First-principles data

compound & symmetry & system & theory & remark & theoretical bandgap energy [eV] & measured \\
\hline
Ge$_{3}$Si$_{3}$N$_{8}$ & Pm, #6 & (001) in-plane biaxial strain of +1.6% & HSE06@PBE & - & 4.59 & - \\
Sn$_{3}$SiO$_{8}$ & C2/m, #12 & constrained to the Sn$_{3}$GeO$_{8}$ lattice & PBE0@PBE & - & 2.98 & - \\
Cd₄SSeTe₂ & Pm & - & hybrid DFT (HSE06) & - & 0.00 & - \\
WSSe & P3m1, #156 & - & DFT-LDA & - & 0.77 & WSSe (P3m1): optical gap = 1.84 eV (film, 1 layer, photoluminescence band centre) \\
SnTiCaSrO$_{6}$ & P4mm, #99 & - & DFT (PBE) & - & 1.81 & - \\
KTaS3 & R3c & - & DFT (r2SCAN) & - & 0.96 & - \\
ZrHfCa$_{2}$O$_{6}$ & P4/mmm, #123 & constrained to the Sr$_{2}$HfZrO$_{6}$ lattice & DFT (PBEsol) & - & 3.39 & - \\
BaPd2PAs & P4mm & - & SCAN & - & 0.00 & - \\
ZnMg$_{3}$O$_{4}$ & P$\bar{4}$3m, #215 & (001) in-plane biaxial strain of -0.5% & HSE06@PBE & - & 4.32 & - \\
Ti$_{3}$Sr$_{2}$BaO$_{9}$ & P$\bar{3}$m1, #164 & - & hybrid DFT (HSE06) & - & 3.25 & - \\
Li4CuF5 & I4/mmm & - & DFT (PBE) & - & 0.00 & - \\
GaSb & - & - & DFT-LDA & doubtful: the gap is so narrow that the bands may be crossed or inverted & 0.13 & band gap = 0.81 eV (zinc blende, 0 K, low-temperature photoluminescence) \\
Cr2WMoN4 & P3m1 & -2% biaxial strain in the (0001) plane & DFT (r2SCAN) & - & 0.00 & - \\
NiCo$_{2}$FeB$_{4}$ & Amm2, #38 & +2.4% [001] uniaxial strain & DFT (r2SCAN) & - & 0.00 & - \\
TaInSe$_{4}$ & Cmmm, #65 & - & DFT (PBE) & - & 0.00 & - \\
Ge$_{2}$SnTiO$_{6}$ & P4/mmm, #123 & - & DFT (PBEsol) & - & 1.53 & - \\
WSnS$_{4}$ & P2/m, #10 & at p = 2 GPa & r2SCAN+rVV10 & - & 0.00 & - \\
Mo5Si3 & P63/mcm & - & DFT (r2SCAN) & - & 0.00 & Mo5Si3 (I4/mcm): band gap = 0 eV (metallic, no gap) \\
PbGe$_{5}$C$_{2}$ & P3m1, #156 & at p = 0.5 GPa & DFT-LDA & - & 0.00 & - \\
InAl2Sb3 & P1 & - & r2SCAN+D3(BJ)-ATM & - & 1.19 & - \\
GaInN$_{2}$ & R3m, #160 & - & RPBE & - & 0.31 & In0.5Ga0.5N (alloy, wurtzite, P63mc): band gap = 1.75 eV (film, 295 K, optical absorption) \\
PbRbI$_{2}$Br & Pmmm, #47 & at p = 8 GPa & hybrid DFT (HSE06) & - & 0.75 & - \\
NaPO$_{3}$ & R$\bar{3}$c, #167 & (0001) in-plane biaxial strain of -1.5% & GLLB-SC & - & 7.12 & - \\
GeHf$_{2}$O$_{6}$ & C222, #21 & - & HSE06@PBE & - & 6.10 & - \\